Simulation summary

[DFT-LDA] KHBrI in Pm: lowest ω_opt(Γ) (< 0 if imaginary) = 44.41 cm-1, direction-averaged optical dielectric constant = 3.154, isotropically averaged refractive index n(λ → ∞) = 1.776
[r2SCAN meta-GGA] Ga3AlAs4 in Amm2: volume = 23 Å³ per atom
[DFT (PBEsol)] La2FeZnO6 in R-3, No. 148, at 10 GPa: dilatation ΔV/V = -4.901 %
[HSE06 hybrid DFT] Nb2Cr3Co in R-3m, No. 166 (remark: without LO-TO splitting): top zone-centre optical mode = 365 cm-1
[PET-OMat-S (machine-learned potential)] Ba2PdLi in R3m, No. 160: formation energy per atom = -0.3 eV atom⁻¹
[DFT (PBEsol)] LiCa2AgI6 in R3, No. 146: elastic constant C33 = 34.75 GPa, elastic constant C44 = 8.78 GPa, ν_VRH = 0.348, aggregate compressional wave velocity V_P = 2.704 km s⁻¹, transverse acoustic velocity v_T in polycrystalline form = 1.304 km s⁻¹, elastic Debye temperature θ_D = 134.2 K
[r2SCAN meta-GGA] TiVGe in I4/mmm: DOS within ~0.2 eV of E_F = 0.519 states/eV per atom, Drude ħω_p (rms average over x, y and z) = 3.828 eV, bare in-plane plasma frequency ω_p,ab = 3.990 eV, ħω_p,c = 3.479 eV, product of resistivity and electron mean free path, averaged over directions = 13.91 10⁻¹⁶ Ω m², in-plane ρλ product = 13.25 10⁻¹⁶ Ω m²
[HSE06 hybrid DFT] NbIr in P4/mmm, No. 123, +0.8% biaxial strain in the (110) plane: DOS within ~0.2 eV of E_F = 0.675 states/eV per atom, average band velocity magnitude at E_F = 7.305 10⁵ m/s, energy relative to the unstrained structure = 2.718 meV atom⁻¹, average in-plane stress (σ_xx + σ_yy)/2 (tensile > 0) = 3.264 GPa
[PET-OMat-S (machine-learned potential)] CdO in Fm-3m, No. 225, +2.4% biaxial strain in the (001) plane (remark: without LO-TO splitting): top zone-centre optical mode = 298 cm-1 [experimental value: unstrained CdO (rocksalt, Fm-3m): highest zone-centre phonon = 262 cm⁻¹ (infrared measurements)]
[rVV10] SnTiS2Se2 in P3m1, No. 156, at 8 GPa (remark: without LO-TO splitting): top zone-centre optical mode = 352 cm-1
[HSE06 hybrid DFT] V6AlGe in Amm2, No. 38: DOS within ~0.2 eV of E_F = 0.438 states/eV per atom
[r2SCAN meta-GGA] CaSn2Te3 in P-3m1, No. 164: ρ = 5.565 g/cm³, average nearest-neighbor distance = 3.196 Å, unit cell dimension a = 4.520 Å, c = 11.13 Å, average distance from the Ca site to its 6 nearest neighbors = 3.202 Å
[HISS] Zn3STe2 in Imm2: volume = 25 Å³ per atom
[r2SCAN meta-GGA] SrAu2In in R-3m: volume = 25 Å³ per atom
[AM05] MgHfRuPt in F-43m: volume = 16 Å³ per atom
[SCAN+rVV10] Lu2Sc2S4BrCl3 in Fmm2: mixing energy relative to LuScS2Br2 and LuScS2Cl2 in the Pmm2 structure = 2.957 meV atom⁻¹
[HISS] HfPt2Se5Te in P3m1, -2.4% biaxial strain in the (0001) plane, other dimensions held: calculated lowest direct band-gap energy E_dir = 1.496 eV
[HSE06 hybrid DFT] B4PAsSb2 in R3m, No. 160, +0.5% uniaxial strain along [11-20]: lowest ω_opt(Γ) (< 0 if imaginary) = 83.99 cm-1
[DFT (PBEsol)] SrSe2 in I4/mmm, No. 139: ρ = 4.710 g/cm³, average nearest-neighbor distance = 2.829 Å, unit cell dimension a = 5.693 Å, c = 5.343 Å, average distance from the Sr site to its 6 nearest neighbors = 3.144 Å
[HSE06 hybrid DFT] Ag4O3 in I4_1/amd, No. 141, on the lattice of Cu4O3: DOS within ~0.4 eV of E_F = 0.316 states/eV per atom
[TPSS] RhAl3 in Pm-3n: formation energy per atom = -0.6 eV atom⁻¹
[rVV10] BiSeCl in P6_3mc, No. 186: formation energy per atom = -0.8 eV atom⁻¹
[r2SCAN meta-GGA] pyrochlore Sc2Si2O7, -3% biaxial strain in the (111) plane, other dimensions held: calculated lowest direct band-gap energy E_dir = 4.543 eV
[EAM (force field)] ZrTiPd in P4/nmm, +0.8% biaxial strain in the (001) plane (remark: doubtful: it relaxed to a cell whose proportions differ from the given one's by over 8%; without LO-TO splitting): top zone-centre optical mode = 236 cm-1
[r2SCAN meta-GGA] ScGaO3 in R-3c, No. 167: lowest ω_opt(Γ) (< 0 if imaginary) = -240.1 cm-1, direction-averaged optical dielectric constant = 4.525, isotropically averaged refractive index n(λ → ∞) = 2.127, optical birefringence (extraordinary minus ordinary) = -0.135
[rVV10] SnSb2S2Te2 in R3m, No. 160, +2.4% uniaxial strain along [1-100]: energy relative to the unstrained structure = 2.200 meV atom⁻¹, stress along the uniaxial loading direction (positive for tension) = 0.877 GPa
[revTPSS] FeSeS in Pmn2_1, No. 31, +2.25% shear strain between [010] and [001]: calculated lowest direct band-gap energy E_dir = 1.136 eV
[DFT (PBEsol)] TiV in Imma, No. 74: lowest ω_opt(Γ) (< 0 if imaginary) = -25.39 cm-1
[HSE06 hybrid DFT] Ta2MoPd in P4/mmm, No. 123: elastic Debye temperature θ_D = 305.9 K
[r2SCAN meta-GGA] La3Al in Pm-3m, No. 221: formation energy per atom = -0.2 eV atom⁻¹
[r2SCAN meta-GGA] CaC2N2Se2 in C2/c, No. 15, +3.6% uniaxial strain along [010], other dimensions held: lowest ω_opt(Γ) (< 0 if imaginary) = 46.32 cm-1
[PET-MAD-S 1.6+D3(BJ) (machine-learned potential)] In7As3Sb4 in R3m, No. 160: bulk modulus B_0 = 49 GPa